Calculated properties

- Ca2Mg2TaNbN6 (space group No. 5), 1 + 1 superlattice: PET-MAD-S 1.6 (machine-learned potential) ΔH_f -1.33 eV/atom
- PdGa (space group Pm-3m): PET-OMat-S (machine-learned potential) ΔH_f -0.55 eV/atom [measured: PdGa (P213): formation enthalpy -143 kJ/mol (give or take 0.024, by high-temperature direct synthesis calorimetry)]
- zinc-blende CoN: RPA@r²SCAN ΔH_f 0.35 eV/atom
- AlSe (space group No. 225): rSCAN ΔH_f -0.46 eV/atom
- Zr4Co4NiPd (space group No. 59), 2 + 2 superlattice: PBEsol ΔH_f -0.39 eV/atom
- TiNbFe3Pt3 (space group No. 25), 1 + 1 superlattice: r²SCAN (remark: doubtful: it includes the strain energy of another functional's geometry) ΔH_f -0.46 eV/atom
- AgAuIn4 (space group No. 187), 1 + 1 superlattice: PBEsol ΔH_f -0.05 eV/atom
- rock-salt VC (space group No. 225): HSE06 ΔH_f -0.57 eV/atom [measured: formation enthalpy -102 kJ/mol (NaCl type, 298 K)]
- CuIrAl10 (space group No. 47), 2 + 2 superlattice: PET-MAD-S 1.6 (machine-learned potential) ΔH_f -0.20 eV/atom
- LiCoIrSi (space group No. 216), 1 + 1 superlattice: rMS-RPBEl ΔH_f -0.53 eV/atom
- TaVIr2 (space group No. 123), 1 + 1 superlattice: HSE06 (remark: doubtful: it includes the strain energy of another functional's geometry) ΔH_f -0.68 eV/atom
- TiPdSi (space group No. 62): mBEEF (remark: doubtful: it includes the strain energy of another functional's geometry) ΔH_f -0.90 eV/atom
- Hf2Ti2PdCu (space group No. 35), 2 + 2 superlattice: PBEsol ΔH_f -0.29 eV/atom
- CsKAu2Cl8 (space group No. 2), 2 + 2 superlattice: PET-OMAD-S+D3(BJ) (machine-learned potential) ΔH_f -1.04 eV/atom
- SiGeS4 (space group No. 7), 2 + 2 superlattice: HSE06 ΔH_f -0.53 eV/atom
- Sc2SeSF2 (space group No. 11), 2 + 2 superlattice: PBEsol ΔH_f -2.71 eV/atom
- AgInSeS (space group No. 6), 1 + 1 superlattice: HSE06 (remark: doubtful: it includes the strain energy of another functional's geometry) ΔH_f -0.44 eV/atom
- Sc2Co3Ir3B4 (space group P6/mmm), 2 + 2 superlattice: PBEsol ΔH_f -0.55 eV/atom
- Ti2RhAu3 (space group P4mm): PET-OMat-S (machine-learned potential) ΔH_f -0.53 eV/atom
- Rh3Co (space group No. 221): TM (remark: doubtful: it includes the strain energy of another functional's geometry) ΔH_f 0.06 eV/atom
- Pd4Si (space group No. 65): PBEsol ΔH_f -0.48 eV/atom
- Mo2RuPtSi2 (space group No. 26), 1 + 1 superlattice: PET-MAD-S 1.6 (machine-learned potential) ΔH_f -0.45 eV/atom
- ScSbIn2O6 (space group No. 146), 2 + 2 superlattice: r²SCAN ΔH_f -2.14 eV/atom
- HfScRu (space group No. 51), 2 + 2 superlattice: r²SCAN ΔH_f -0.51 eV/atom
- BaPt2BiSb (space group P21/m): PET-MAD-S 1.6 (machine-learned potential) ΔH_f -0.81 eV/atom
- RhSiS (space group P21/c): vdW-DF-C09 (remark: doubtful: it includes the strain energy of another functional's geometry) ΔH_f -0.73 eV/atom
- Co2HfSiGe (space group No. 107), 3 + 3 superlattice: MACE-MPA-0 (machine-learned potential) ΔH_f -0.59 eV/atom
- Rb2Al2AsP (space group No. 13), 2 + 2 superlattice: PET-OMat-S+D3(BJ) (machine-learned potential) ΔH_f -0.44 eV/atom
- AsTe (space group No. 225): RPA@PBEsol (remark: doubtful: it includes the strain energy of another functional's geometry) ΔH_f 0.14 eV/atom
- CrCoGa (space group No. 107): PBEsol ΔH_f -0.10 eV/atom
- Ni2Zn2Ge (space group No. 164): PBEsol ΔH_f -0.26 eV/atom
- VSe2 (space group No. 160): rev-vdW-DF2 ΔH_f -0.72 eV/atom